Computed values

Crystal & Space group & experiment & Functional & Remark & Result \\
\hline
C$_2$H$_5$N$_3$NaO$_4$PS & P$\bar{1}$ & - & r2SCAN+rVV10 & - & electric field gradient V$_{zz}$ at Na -1.00 ×10²¹ V/m²; η$_Q$(Na) 0.95; magnitude of C$_Q$(Na) 2.51 MHz; highest NQR transition frequency for Na 1.43 MHz; electric field gradient V$_{zz}$ at P -5.52 ×10²¹ V/m²; η$_Q$(P) 0.84 \\
La$_8$CoAu$_2$ & C2/m & - & DFT-r2SCAN & - & N(E$_F$) with SOC 0.92 per eV per atom \\
nissonite (Cu$_2$Mg$_2$(PO$_4$)$_2$(OH)$_2$·5H$_2$O) & - & - & r2SCAN+rVV10 & - & electron density-of-states effective mass 18 m_e; conduction-band effective DOS at 300 K 1.9e+21 cm⁻³; splitting between the lowest CB and the next like-spin CB 0.12 eV; hole eff. mass 26 m_e; hole eff. mass (in-plane) 18 m_e; hole density-of-states effective mass 13 m_e \\
AgAuTe$_4$ & P2/c & band gap 0 eV (metallic, no gap) & DFT-HSE06 & - & calculated band gap with SOC 0.00 eV \\
SrPt$_2$SbAs & P4/nmm & - & DFT-r2SCAN & - & lightness in the CIE L*a*b* color space 76; CIE 1976 a* coordinate -1; b* (CIELAB color) 17; chroma C* 17 \\
SbAsO4 & P21/m & - & GW (G0W0@r2SCAN) & - & calculated bandgap energy 5.65 eV \\
V$_5$NiPt$_4$ & P4/mmm & - & DFT-r2SCAN & - & K$_0$ 214 GPa \\
Li$_2$ErSbS$_4$ & P2/m & - & DFT-r2SCAN & 4f levels left out & calculated bandgap energy 1.74 eV \\
NbNiCuIn & F$\bar{4}$3m & - & DFT-r2SCAN & - & Nb 4d partial density of states at the Fermi level per eV per Nb atom 1.12; Ni 3d partial density of states at the Fermi level per eV per Ni atom 0.63; Cu 3d partial density of states at the Fermi level per eV per Cu atom 0.074; In 5s partial density of states at the Fermi level per eV per In atom 0.011; In 5p partial density of states at the Fermi level per eV per In atom 0.19 \\
BGSe & Pmn2$_1$ & - & r2SCAN+rVV10 & - & electron density-of-states effective mass 0.89 m_e; conduction-band effective DOS at 300 K 2.1e+19 cm⁻³; energy of the next conduction band above the lowest one 0.20 eV; hole eff. mass 1.2 m_e; hole density-of-states effective mass 2.7 m_e; hole effective density of states (Nv) at 300 K 1.1e+20 cm⁻³ \\
antimony sulfide bromide & Pnma & band gap 2.22 eV (SbSI type) & r2SCAN+rVV10 & - & calculated bandgap energy 1.96 eV \\
calcium monosilicide & Pnma & - & DFT-r2SCAN & - & density of states at the Fermi level 0.33 per eV per atom \\
Ca$_4$Rh$_2$Ag & I4/mmm & - & DFT-r2SCAN & - & electric field gradient V$_{zz}$ at Ag 5.80 ×10²¹ V/m²; η$_Q$(Ag) 0.00 \\
Mg2Ir5ZnB2 & P4/mbm & - & DFT-r2SCAN & - & imaginary part of the dielectric constant due to interband transitions at 0.5 eV 37; imaginary part of the dielectric constant due to interband transitions at 0.75 eV 30; imaginary part of the dielectric constant due to interband transitions at 1 eV 21; imaginary part of the dielectric constant due to interband transitions at 1.25 eV 17; imaginary part of the dielectric constant due to interband transitions at 1.5 eV 16; imaginary part of the dielectric constant due to interband transitions at 2 eV 11 \\
LiBaGaN2 & C2/m & - & DFT-r2SCAN & - & electron density-of-states effective mass 0.29 m_e; conduction-band effective DOS at 300 K 3.9e+18 cm⁻³; energy of the next conduction band above the lowest one 0.99 eV; hole eff. mass 1.0 m_e; hole density-of-states effective mass 2.8 m_e; hole effective density of states (Nv) at 300 K 1.2e+20 cm⁻³ \\
CaCe$_2$RhPt$_2$Pb$_3$ & Amm2 & - & DFT-r2SCAN & - & Pb 6p partial density of states at the Fermi level per eV per Pb atom 0.36 \\